| formula | space group | system | functional | remark | result | observed |
|---|---|---|---|---|---|---|
| cubic PbZrO$_{3}$ | - | - | DFT (PBE) | doubtful | formation energy -2.4 eV/atom | - |
| MgSnSb$_{2}$ | R3m | - | DFT (PBEsol) | - | lattice constant a 4.624 Å; lattice constant c 22.12 Å; density 4.701 g/cm³; mean distance to the nearest neighbour 2.776 Å | - |
| InGaP2 | P3m1 | on the lattice of InGaAs2 | DFT (PBE) | doubtful | elastic constant C44 28.54 GPa; Poisson's ratio (Hill average) 0.143; longitudinal speed of sound in a polycrystal 4.411 km/s; transverse speed of sound in a polycrystal 2.847 km/s; elastic Debye temperature 311.3 K | - |
| W$_{5}$Mo$_{2}$N$_{7}$ | P$\bar{6}$m2 | - | DFT (PBEsol) | - | volume 10 Å³/atom | - |
| BaK$_{3}$ | Fm$\bar{3}$m | - | PBE+D4 | - | volume 71 Å³/atom | - |
| BaAuTeF | P4/nmm | - | DFT (PBEsol) | - | calculated smallest direct gap 0.616 eV | - |
| Ag$_{3}$NiB$_{2}$O$_{6}$ | P2$_{1}$/c | - | PBE+U | - | largest spin moment on one atom 1.830 μB | - |
| Ca$_{2}$RuO$_{4}$ | I4/mmm | - | DFT (PBE) | - | volume 13 Å³/atom | Ca2RuO4 (Pbca): volume = 12.69 Å³/atom (diffraction) |